The (11-20) surface of Sc3InN4 (R-3m) (8.0 Å film) was studied in DFT-PBE, where its E_vac − E_CBM equals 3.18 eV. The neutral potassium vacancy in rhombohedral KLuS2 (#166) (28-atom host supercell) was studied in DFT-PBE, where its average outward movement of the atoms coordinating the defect site equals 0.026 Å and its maximum change in position of a host atom equals 0.109 Å. Zr4Co4Bi3Sb (P-43m) was studied in DFT-PBE, where its polycrystalline P-wave velocity equals 4.738 km s⁻¹, its aggregate shear-wave velocity VS equals 2.651 km s⁻¹ and its elastic Debye temperature θD equals 324.9 K. triclinic YTaBr3Cl5 (#1) was studied in SevenNet-l3i5+D3(BJ) (machine-learned potential), where its VRH shear modulus G equals 4.79 GPa, its Young's modulus E in the Hill approximation equals 12.60 GPa, its max. Γ phonon freq. (computed cell) equals 402.2 cm-1, its mixing enthalpy with respect to P2 YTaCl8 and P2 YTaBr8 equals -9.929 meV/atom and its Poisson's ratio (Voigt–Reuss–Hill average) equals 0.315. Within rev-vdW-DF2, an aluminum atom occupying a tin lattice site in PbCl2-type SnCl2 (25% Al doping) is found to have a total spin moment ms of the cell of 1 Bohr magnetons and a largest local magnetic moment (spin contribution) of 0.240 Bohr magnetons. A sheet of BiSb5Se6Te3 was studied in MACE-MPA-0 (machine-learned potential) (remark: doubtful: the cell and its end members may not have kept one structure), where its mixing enthalpy ΔH_mix with respect to Bi2Se2Te and Sb2Se2Te in the same 2D structure equals -2.864 meV/atom. a (001)-oriented rock-salt InN surface (9.4 Å thick film) was studied in DFT-PBE, where its average DOS within approximately ±0.2 eV of the Fermi level equals 0.083 states/eV per atom. A neutral Nb vacancy (site 2 of 2) in LaYNb2O8 (C2) (24-atom cell) was studied in DFT-PBEsol, where its total spin moment ms of the cell equals 1 Bohr magnetons and its largest local magnetic moment (spin contribution) equals 0.268 Bohr magnetons. Within PBE+D3(BJ), NbWS2Se2 (P-6m2) is found to have a ΔEf of -0.88 eV atom⁻¹. Within DFT-PBEsol, BiSb3Te6 (Cm) is found to have an average volume per atom of 31.4 Å³/atom. MnP (Pnma) was studied in DFT-PBE, where its average DOS within approximately ±0.2 eV of the Fermi level equals 0.504 states/eV per atom, its spin polarisation near the Fermi level equals -49.62 % and its largest local magnetic moment (spin contribution) equals 1.550 Bohr magnetons. In the lab, it shows an ordered moment of 1.29 μB (for Mn, roughly, in the ferromagnetic phase). Within DFT (LDA), the (001) surface of moganite (SiO2) (C2/c) (13.7 Å film) is found to have an E_vac − E_CBM of 5.00 eV. Experiment gives SiO2 (amorphous) an electron affinity of 0.9 eV (300 K, approximate). monoclinic Ba2BiTaO6 was studied in DFT-PBE, where its average volume per atom equals 16.1 Å³/atom. Within DFT-PBEsol, wurtzite MgTe (P63mc) is found to have a one-third of the trace of the high-frequency dielectric tensor of 5.574, a directionally averaged long-wavelength refractive index of 2.361 and a refractive index difference ne − no of 0.027. Within DFT-PBEsol, a (11-20)-oriented trigonal GaAlInN3 surface (#156) (6.1 Å thick film) is found to have a nearest-neighbor distance averaged over all atoms of 1.976 Å, an extent of the slab's atomic coordinates along the surface normal of 4.982 Å and a shortest interatomic distance d_min of 1.900 Å. An antimony atom occupying a tellurium lattice site in alpha-GeTe (#160) (doped at 1 in 16, biaxially strained by +1.6% in the (0001) plane) was studied in DFT-PBEsol, where its cell parameter a equals 4.230 Å, its lattice parameter c equals 10.21 Å, its average distance from the impurity site to the 6 nearest atoms equals 2.916 Å and its lattice volume change on a per-atom basis equals -1.268 %. Ta2SiGe (Imm2) was studied in vdW-DF-C09, where its average DOS within approximately ±0.4 eV of the Fermi level equals 0.421 states/eV per atom. Within DFT-PBE, a (100)-oriented orthorhombic TiSi surface (#65) (9.1 Å thick film) is found to have an E_vac − EF of 3.89 eV. orthorhombic Mg6SiGe2 (#71) was studied in HSEsol, where its calculated band gap equals 0.51 eV. The neutral hydrogen interstitial in trigonal FeI2 (#164) (27-atom host supercell) was studied in DFT (LDA), where its average DOS within approximately ±0.4 eV of the Fermi level equals 1.042 states/eV per atom, its spin polarisation near the Fermi level equals -96.99 %, its total spin moment ms of the cell equals 35 Bohr magnetons and its largest local magnetic moment (spin contribution) equals 3.425 Bohr magnetons. Within DFT-PBE, orthorhombic PdNiGe2 (#31) is found to have a cell parameter a of 3.524 Å, a length of lattice vector b of 5.664 Å, a lattice parameter c of 6.096 Å, a mass density of 8.472 g/cm^3, a nearest-neighbor distance averaged over all atoms of 2.437 Å and a shortest interatomic distance d_min of 2.429 Å. trigonal YScAlN3 (#156) was studied in PET-MAD-S 1.6 (machine-learned potential) (remark: without LO-TO splitting), where its highest Γ-point phonon frequency equals 705 cm-1. Within DFT-PBEsol, C substituting for N (next to 6 Hf) in Hf2Zr2N3 (R3m) (1 in 12) is found to have a substitution energy of 1.80 eV. Within PET-OMat-S (machine-learned potential), the neutral gallium vacancy (site 1 of 2) in monoclinic Ga2S3 (#9) (in the gallium-rich limit, using a cell of 30 atoms) is found to have a ΔEf of 3.60 eV. The (11-20) surface of ZnSiPAs (R3m) (5.7 Å film) was studied in DFT (LDA), where its E_vac − EF equals 5.47 eV. Within vdW-DF-C09, the (010) surface of Li3Al2GaO6 (C2/m) (4.3 Å film) (remark: doubtful: it includes the strain energy of another functional's geometry) is found to have a surface energy per unit area of 2.67 J m-2. a (010)-oriented monoclinic ordered Hf0.5Ti0.5O2 surface (#11) (7.3 Å thick film) was studied in DFT-PBE (remark: doubtful: the cells may differ in a second way, such as a distortion that only some of them made, so their differences needn't come from the stated change), where its E_vac − E_CBM equals 3.92 eV. Within PET-OMat-S (machine-learned potential), a magnesium atom occupying a sodium lattice site in cubic NaCu3TiSe4 (#215) (site fraction 1/4) is found to have a substitution energy of 0.61 eV. A carbon atom occupying a nitrogen lattice site in cubic AlN (#225) (3.7% C doping) was studied in DFT-PBE (remark: doubtful: the moment doesn't fit the electron count, so bands are partly filled on this k-mesh), where its total spin moment ms of the cell equals 0.787 Bohr magnetons and its largest local magnetic moment (spin contribution) equals 0.270 Bohr magnetons. a (100)-oriented rutile WO2 surface (#136) (7.5 Å thick film) was studied in AM05, where its E_vac − EF equals 5.91 eV. When WO2 (P21/c) is measured, the work function is 4.95 eV. Within DFT-PBEsol, the (11-20) surface of ZrNbCN (P3m1) (6.2 Å film) is found to have a surface energy per unit area of 3.18 J m-2. Within optB86b-vdW, a (11-20)-oriented hexagonal ThCu2 surface (#191) (10.8 Å thick film) (remark: doubtful: it includes the strain energy of another functional's geometry) is found to have a surface energy per unit area of 1.71 J m-2.